Calculated properties

vdW-DF3-opt1 gives tetragonal BaZrO3 (barium zirconate) (space group I4/mcm) a volume of 14.7 Å^3/atom. In the lab, BaZrO3 (Pm-3m) shows a volume of 14.73 Å³/atom (diffraction).